Formula	Space group	System	experiment	Method	Result
CaZrPb<sub>2</sub>O<sub>6</sub>	F-43m	keeping the CaTiPb<sub>2</sub>O<sub>6</sub> lattice	-	r2SCAN	calculated band gap 3.6 eV
SrTaNO<sub>2</sub>	Pmc2<sub>1</sub>	+1% axial strain in the [010] direction	unstrained SrTaNO2 (perovskite, I4/mcm): band gap 2.2 eV	HSE06	calculated smallest direct gap 2.361 eV; median energy of the optical transitions 8.112 eV; energy relative to the unstrained cell 0.924 meV/atom; uniaxial stress, positive in tension 2.384 GPa
PtNi2Cu2Al5	P4mm	-	-	MS1	formation energy -0.6 eV per atom
Ti<sub>2</sub>Sn	P6<sub>3</sub>/mmc	-	volume 17.81 Å³/atom (diffraction)	r2SCAN	volume 18 Å³ per atom